Formula & Space group & Functional & Result & observed \\
\hline
SiCH2Br2 & Ima2 & r2SCAN+rVV10 & ω$_{max}$(Γ) without LO-TO splitting 3064 cm^-1; position of the strongest Raman peak between 120 and 400 cm⁻¹ 341 cm^-1; scattering efficiency S of the strongest band at Raman shifts from 120 to 400 cm⁻¹ 184.1 10⁻⁹ per cm and steradian; total Raman dS/dΩ (non-LO modes, 120–400 cm⁻¹) 363.5 10⁻⁹ per cm and steradian; area of the most intense Raman band in the 120–400 cm⁻¹ range as a percentage of the full-spectrum area 23 % & - \\
BaHfCl6 & P-31c & r2SCAN+rVV10 & ω$_{max}$(Γ) without LO-TO splitting 338 cm^-1; scattering efficiency S of the strongest band at Raman shifts from 120 to 400 cm⁻¹ 66.7 10⁻⁹ per cm and steradian; total Raman dS/dΩ (non-LO modes, 120–400 cm⁻¹) 229.8 10⁻⁹ per cm and steradian; area of the most intense Raman band in the 120–400 cm⁻¹ range as a percentage of the full-spectrum area 22 % & - \\
Cs3PtH3 & P4/mmm & r2SCAN+rVV10 & ω$_{max}$(Γ) without LO-TO splitting 1957 cm^-1; frequency of the most intense IR-active mode 437 cm^-1; strongest IR peak intensity normalized to the sum of all IR intensities 38 %; integrated molar absorption coefficient of the strongest IR line 2324 km/mol per formula unit; volume-normalized sum of all IR mode intensities 32.75 km/mol per Å³ & - \\
ferroelectric LiNbO$_{3}$ & - & r2SCAN+rVV10 & ω$_{max}$(Γ) without LO-TO splitting 891 cm^-1; position of the strongest Raman peak between 120 and 400 cm⁻¹ 252 cm^-1; scattering efficiency S of the strongest band at Raman shifts from 120 to 400 cm⁻¹ 964.3 10⁻⁹ per cm and steradian; total Raman dS/dΩ (non-LO modes, 120–400 cm⁻¹) 3303.9 10⁻⁹ per cm and steradian; area of the most intense Raman band in the 120–400 cm⁻¹ range as a percentage of the full-spectrum area 18 % & LiNbO3 (R-3): highest zone-centre phonon = 738 cm⁻¹ (powder, Raman scattering) \\
hexagonal YNi$_{2}$Ir$_{3}$ & P6/mmm, no. 191 & r2SCAN & ω$_{max}$(Γ) without LO-TO splitting 295 cm^-1; lowest optic-mode frequency ω$_{opt}$,min 52 cm^-1; in-phase vibration frequency of Y and its periodic replicas 112 cm^-1 & - \\
rhombohedral SrSn$_{2}$As$_{2}$ & R$\bar{3}$m, no. 166 & r2SCAN+rVV10 & ω$_{max}$(Γ) without LO-TO splitting 195 cm^-1; lowest optic-mode frequency ω$_{opt}$,min 64 cm^-1; in-phase vibration frequency of Sr and its periodic replicas 106 cm^-1 & - \\
ZrNiH3 & Cmcm & r2SCAN & ω$_{max}$(Γ) without LO-TO splitting 1373 cm^-1; lowest optic-mode frequency ω$_{opt}$,min 99 cm^-1; in-phase vibration frequency of H and its periodic replicas 1100 cm^-1 & - \\
orthorhombic SbF$_{3}$ & Ama2, no. 40 & r2SCAN+rVV10 & ω$_{max}$(Γ) without LO-TO splitting 573 cm^-1; position of the strongest Raman peak between 120 and 400 cm⁻¹ 132 cm^-1; scattering efficiency S of the strongest band at Raman shifts from 120 to 400 cm⁻¹ 45.8 10⁻⁹ per cm and steradian; total Raman dS/dΩ (non-LO modes, 120–400 cm⁻¹) 138.9 10⁻⁹ per cm and steradian; area of the most intense Raman band in the 120–400 cm⁻¹ range as a percentage of the full-spectrum area 8 % & - \\
trigonal NiSi$_{4}$ & P3m1, no. 156 & r2SCAN & ω$_{max}$(Γ) without LO-TO splitting 506 cm^-1; lowest optic-mode frequency ω$_{opt}$,min 30 cm^-1; root-mean-square vibrational frequency 303 cm^-1 & - \\
tetragonal Li$_{4}$Rh & I4/mmm, no. 139 & r2SCAN & ω$_{max}$(Γ) without LO-TO splitting 564 cm^-1; lowest optic-mode frequency ω$_{opt}$,min -223 cm^-1 & - \\
hexagonal NaCu$_{3}$Sb$_{5}$ & P6/mmm, no. 191 & r2SCAN & ω$_{max}$(Γ) without LO-TO splitting 183 cm^-1; lowest optic-mode frequency ω$_{opt}$,min -83 cm^-1 & - \\
trigonal Cs$_{2}$ThCl$_{6}$ & P$\bar{3}$m1, no. 164 & r2SCAN+rVV10 & ω$_{max}$(Γ) without LO-TO splitting 307 cm^-1; scattering efficiency S of the strongest band at Raman shifts from 120 to 400 cm⁻¹ 82.2 10⁻⁹ per cm and steradian; total Raman dS/dΩ (non-LO modes, 120–400 cm⁻¹) 150.1 10⁻⁹ per cm and steradian; area of the most intense Raman band in the 120–400 cm⁻¹ range as a percentage of the full-spectrum area 25 % & - \\
hexagonal GdIrBeH$_{2}$ & P6$_{3}$/mmc, no. 194 & r2SCAN & ω$_{max}$(Γ) without LO-TO splitting 1995 cm^-1; lowest optic-mode frequency ω$_{opt}$,min 78 cm^-1; in-phase vibration frequency of H and its periodic replicas 1285 cm^-1 & - \\
tetragonal CaWO$_{4}$ & I4$_{1}$/amd, no. 141 & r2SCAN+rVV10 & ω$_{max}$(Γ) without LO-TO splitting 984 cm^-1; position of the strongest Raman peak between 120 and 400 cm⁻¹ 330 cm^-1; scattering efficiency S of the strongest band at Raman shifts from 120 to 400 cm⁻¹ 103.1 10⁻⁹ per cm and steradian; total Raman dS/dΩ (non-LO modes, 120–400 cm⁻¹) 189.8 10⁻⁹ per cm and steradian; area of the most intense Raman band in the 120–400 cm⁻¹ range as a percentage of the full-spectrum area 23 % & CaWO4 (scheelite, I41/a): highest zone-centre phonon = 912 cm⁻¹ (quoted from earlier observation) \\
hexagonal Ca$_{4}$Ga$_{2}$As$_{2}$S$_{3}$ & P6$_{3}$/mmc, no. 194 & r2SCAN & ω$_{max}$(Γ) without LO-TO splitting 349 cm^-1; frequency of the most intense IR-active mode 230 cm^-1; strongest IR peak intensity normalized to the sum of all IR intensities 43 %; integrated molar absorption coefficient of the strongest IR line 2018 km/mol per formula unit; volume-normalized sum of all IR mode intensities 18.58 km/mol per Å³ & - \\
YRu3Si2 & P6/mmm & r2SCAN & ω$_{max}$(Γ) without LO-TO splitting 439 cm^-1; lowest optic-mode frequency ω$_{opt}$,min 92 cm^-1; in-phase vibration frequency of Y and its periodic replicas 109 cm^-1 & - \\